DFT results

Within GGA-PBE, Co1 Ru3 Si4 (Pm) (uniaxial [100] strain of +0.75%) is found to have an electronic DOS in a window of about ±0.2 eV centered on the Fermi energy of 0.612 states/eV per atom, a degree of spin polarisation around E_F of -2.85 %, a largest local spin magnetic moment μ_spin of 0.489 μ_B, a strain energy of 0.593 meV/atom and a uniaxial normal stress (compression negative) of 2.045 GPa.

InAlSb2 (R3m) (+1.5% biaxial strain in the (0001) plane) was studied in GGA-PBEsol, where its lattice strain perpendicular to the (0001) planes equals -0.871 %.

rock-salt YN (Fm-3m) was studied in GGA-PBE, where its Hill shear modulus equals 120.9 GPa, its isotropic Young's modulus in the Voigt–Reuss–Hill (VRH) scheme equals 289.5 GPa, its elastic constant C11 equals 314.5 GPa, its elastic constant C12 equals 81.61 GPa and its elastic constant C44 equals 124.0 GPa.

cubic perovskite SrTiO3 (+1% (001) biaxial strain) was studied in GGA-PBE, where its CBM effective mass equals 0.59 m₀. In the lab, SrTiO3 (Pm-3m) shows an electron mass of 1.8 mₑ (roughly, a density-of-states mass, at light doping, below 9 K, from the electronic specific heat, on Nb-doped single crystals).